Q: What does r2SCAN0 give for CuCd(SeO3)2 (P21/c)?
A: The Cu spin magnetic moment m_s is 0.79 μ_B.

Task: estimate the PBE0 result for alpha-niobium dioxide (I4₁/a) (remark: of the electrons alone, at long wavelengths).
Answer: index of refraction (n) 2.58 and optical birefringence 0.298

Q: What does DD-r2SCANH with spin-orbit coupling give for foordite tin niobate (on the r2SCAN structure)?
A: The calculated lowest direct bandgap is 2.96 eV.

Experiment gives CaSnSiO5 (C2/c) a refractive index of 1.784 (malayaite, at 589 nm, single value given for biaxial mineral).
Q: What does revPBE+D3 give for malayaite (CaSnSiO₅) (remark: of the electrons alone, at long wavelengths)?
A: The index of refraction (n) is 1.86 and the optical birefringence is 0.0519.

As measured, CuFeS2 (I-42d) has a smallest direct gap of 0.76 eV (film, spectroscopic ellipsometry).
Q: What does PBE0 give for chalcopyrite copper iron sulfide?
A: The calculated lowest direct bandgap is 2.42 eV.

As measured, AsI3 (R-3) has a cohesive energy of 1.76 eV per atom (heats of formation).
Q: What does r2SCAN+rVV10 give for arsenic triiodide (R3̄)?
A: The cohesion energy is 2.05 eV atom⁻¹.

Q: What does HSE give for monoclinic zinc tungstate?
A: The calculated VBM–CBM gap is 4.52 eV.

Q: What does r2SCANh give for lithium lutetium fluoride (I4₁/a)?
A: The average volume per atom is 11.4 Å³/atom.

Experimentally, BaF2 (Fm-3m) has a refractive index of 1.49 (at 325 nm).
Task: estimate the HSE result for frankdicksonite (barium fluoride) (remark: of the electrons alone, at long wavelengths).
Answer: index of refraction (n) 1.48 and optical birefringence 0.000

Q: What does HSE give for dicalcium cuprate (Immm)?
A: The C33 is 266 GPa, the C44 is 118 GPa and the C66 is 38.8 GPa.

As measured, CrCl3 (rhombohedral low-temperature phase, R-3) has a saturation moment per atom of 0.75 μB (in a saturating field, 2 K, magnetization).
Task: estimate the revTPSS result for monoclinic chromium(III) chloride.
Answer: net magnetization 0.75 μB per atom

When CuGaTe2 (I-42d) is measured, the Young's modulus is 60.4 GPa (chalcopyrite, ultrasound).
Task: estimate the PBE0 result for chalcopyrite copper gallium telluride.
Answer: modulus of elasticity in shear (isotropic) 27.4 GPa, Young's modulus (isotropic average) 70.0 GPa, Poisson coefficient ν in the isotropic approximation 0.279, C11 76.3 GPa, C12 40.0 GPa and C13 41.1 GPa

In experiments on CoPS3 (C2/m), the ordered moment is 3.36 μB (monoclinic layered, single crystal, for Co, 4 K, single-crystal neutron diffraction).
Q: What does r²SCAN give for cobalt phosphorus trisulfide (C2/m)?
A: The Co spin magnetic moment m_s is 2.45 μ_B.

Experimentally, Cu4O3 (tetragonal paramelaconite, I41/amd) has a smallest direct gap of 1.65 eV (film, UV-vis transmittance and reflectance).
Q: What does r2SCANh give for Cu4O3 (I41/amd) (on the r2SCAN structure)?
A: The calculated lowest direct bandgap is 1.83 eV.

As measured, Ca3ZrSi2O9 (P21/c) has a static permittivity of 10.6 (cuspidine, ceramic, microwave frequency).
Task: estimate the r2SCAN0 result for baghdadite (Ca₃ZrSi₂O₉).
Answer: static k value 10.7

Task: estimate the HISS result for monazite-type strontium selenate (on the r2SCAN structure).
Answer: calculated VBM–CBM gap 7.07 eV

Experimentally, K2Hg(CN)4 (Fd-3m) has a volume of 23.61 Å³/atom (diffraction).
Task: estimate the BLYP result for K2Hg(CN)4 (Fd-3m).
Answer: average volume per atom 26.1 Å³/atom

Measurements on HfZn2 (Fd-3m) find a Debye temperature of 289 K (cubic Laves, MgCu2 type, calorimetric, low-temperature heat capacity).
Q: What does AM05 give for C15 HfZn2 (Fd-3m)?
A: The longitudinal acoustic velocity (v_L) is 4.46 km/s, the transverse sound velocity is 2.50 km/s and the Debye temperature is 330 K.

Q: What does r2SCAN, corrected for spin-orbit coupling give for TlInP2Se6 (P-1)?
A: The formation enthalpy is -0.37 eV atom⁻¹.

Experimentally, B6O (R-3m) has a = 5.37, c = 12.31 Å (rhombohedral, hexagonal axes).
Task: estimate the r2SCAN+rVV10 result for α-boron suboxide.
Answer: a 5.368 Å and lattice parameter c 12.263 Å

In the lab, CsSmGeSe4 (P212121) shows a = 6.707, b = 7.067, c = 18.334 Å (298 K, diffraction, on the paper's own axes).
Q: What does HSEsol give for CsSmGeSe₄ (P2₁2₁2₁)?
A: The a is 6.735 Å, the b-axis length is 7.031 Å and the lattice parameter c is 18.292 Å.

Q: What does optB88-vdW give for perovskite KCuF3 (I4/mcm) (remark: in its own antiferromagnetic order)?
A: The net magnetization is 0.00 μB per atom.

Task: estimate the HSE result for paraelectric cesium dihydrogen phosphate.
Answer: modulus of elasticity in shear (isotropic) 9.30 GPa, Young's modulus (isotropic average) 24.4 GPa, Poisson coefficient ν in the isotropic approximation 0.313, C11 81.3 GPa, C12 8.7 GPa and C13 10.0 GPa

Q: What does r2SCANh give for α-MnMoO4 (C2/m)?
A: The calculated VBM–CBM gap is 3.10 eV.

Measurements on ZnMoO4 (P-1) find an optical gap of 3.96 eV (roughly, as the cut-off of a 2 mm thickness, at an unstated temperature, by optical transmission, on a single crystal).
Task: estimate the r2SCAN0 result for triclinic zinc molybdate.
Answer: calculated lowest direct bandgap 6.45 eV

Task: estimate the vdW-DF2 result for beta-manganese sulfide.
Answer: long-wavelength transverse optical (TO) phonon frequency 260 cm-1

In experiments on Sn2S3 (Pnma), a = 8.878, b = 3.751, c = 14.02 Å (diffraction, on the paper's own axes).
Task: estimate the GGA-PBE result for ottemannite tin sesquisulfide.
Answer: a 9.305 Å, b-axis length 3.801 Å and lattice parameter c 14.456 Å

Experiment gives Cr3B4 (Immm) a = 2.949, b = 2.992 Å (powder, X-ray diffraction, on the paper's own axes).
Task: estimate the BLYP result for Cr₃B₄ (Immm).
Answer: a 2.955 Å, b-axis length 2.977 Å and lattice parameter c 13.101 Å

When Sr2CaWO6 (P21/c) is measured, the volume is 13.84 Å³/atom (293 K, diffraction).
Q: What does RPBE give for monoclinic Sr₂CaWO₆?
A: The average volume per atom is 14.7 Å³/atom.

Q: What does HSE06 with spin-orbit coupling give for tetragonal strontium tungstate (on the r2SCAN structure)?
A: The calculated lowest direct bandgap is 6.03 eV.

As measured, Be2SiO4 (R-3) has a static permittivity of 6.21 (phenakite).
Q: What does HSE give for phenacite (beryllium silicate)?
A: The static k value is 5.9.

Experiment gives NaB3O5 (P21/c) a formation enthalpy of -2299.1 kJ/mol (monoclinic, 298 K).
Task: estimate the RPBE result for sodium triborate (P2₁/c).
Answer: formation enthalpy -2.27 eV atom⁻¹